First-principles data

| crystal | space group | case | method | remark | result | experimental value |
|---|---|---|---|---|---|---|
| mcconnellite (cuprous chromite) | - | - | SevenNet-l3i5 (machine-learned potential) | not the ground state; without LO-TO splitting | highest zone-center phonon 584 cm⁻¹ | highest zone-centre phonon 702.7 cm⁻¹ (3-layer polytype, powder, Raman) |
| AlGe2TaO6 | Fm-3m, no. 225 | at 4 GPa | DFT (LDA) | - | lattice constant a 7.539 Å; density 6.962 g/cm³; mean distance to the nearest neighbour 2.012 Å; shortest distance from Ge to its first shell of neighbours 2.666 Å; longest distance from Ge to its first shell of neighbours 2.666 Å; change in volume -1.801 % | - |
| alpha-titanium | P63/mmc, no. 194 | - | DFT-PBE | - | volume 17.3 Å³ per atom | volume 17.64 Å³/atom (diffraction) |
| InGaAl3P5 | Imm2 | - | PET-MAD-S 1.6 (machine-learned potential) | - | bulk modulus 77 GPa | - |
| Al8Te2Se3S3 | Cm, no. 8 | - | r²SCAN+D3(BJ) | - | mean distance from the Al site to its 4 nearest neighbours 2.480 Å | - |
| Zn4Se2STe | Pm, no. 6 | - | Stillinger-Weber (force field) | - | volume 23.6 Å³ per atom | - |
| zinc tetraphosphide (ZnP4) | P41212, no. 92 | +2.4% uniaxial strain along [100], other dimensions held | PBE0@PBE | - | computed smallest direct gap 2.049 eV | - |
| Mo | Im-3m | - | DFT-PBE | - | density of states within about 0.2 eV of the Fermi level 0.618 states/eV per atom; mean Fermi velocity 7.982 10⁵ m/s | - |
| h-boron nitride | - | at 3 GPa | HSE06@PBE | - | computed smallest direct gap 4.583 eV | BN (hexagonal (h-BN), P63/mmc): smallest direct gap 6.4 eV (film, 300 K, photocurrent spectroscopy) |
| lutetium mononitride (LuN) | Fm-3m, no. 225 | +0.8% biaxial strain in the (001) plane | DFT-PBEsol | - | energy relative to the unstrained cell 2.243 meV/atom; mean in-plane stress, positive in tension 3.530 GPa; density of states within about 0.2 eV of the Fermi level 0.040 states/eV per atom | - |
| MnHgS2 | Cm, no. 8 | - | DFT-PBEsol | - | formation energy -0.32 eV per atom | - |
| NBT (NaBiTi2O6) | C2/m, no. 12 | - | MACE-MPA-0 (machine-learned potential) | - | volume 15.9 Å³ per atom | - |
| Zn2STe | P-4m2 | -0.75% biaxial strain in the (110) plane | Stillinger-Weber (force field) | without LO-TO splitting | highest zone-center phonon 426 cm⁻¹ | - |
| trigonal GST-147 | - | +1.5% biaxial strain in the (0001) plane | rev-vdW-DF2 | - | strain normal to the (0001) plane -1.596 % | - |
| Ca2H3PO6 | P-62m, no. 189 | - | DFT-PBEsol | - | formation energy -2.03 eV per atom | - |
| copper(II) oxide (CuO) | - | isolated sheet, +1.2% uniaxial strain in its plane, at right angles to a shortest lattice vector | MACE-MPA-0 (machine-learned potential) | doubtful | energy relative to the unstrained cell 1.236 meV/atom; uniaxial stress, positive in tension 0.862 N/m | - |